Within r2SCAN+rVV10, YRuOsSb in P4/nmm is found to have a V/N of 18 Å³/atom.
Within r²SCAN, LuYBi2O6 in R3 is found to have a V/N of 16 Å³/atom.
Within r²SCAN, RbAs in P3121 is found to have a V/N of 37 Å³/atom. Experimentally, RbAs (P212121) has a volume of 34.27 Å³/atom (diffraction).
Be2B3P7O24 in P-4 was studied in r2SCAN+rVV10, where its V/N equals 14 Å³/atom.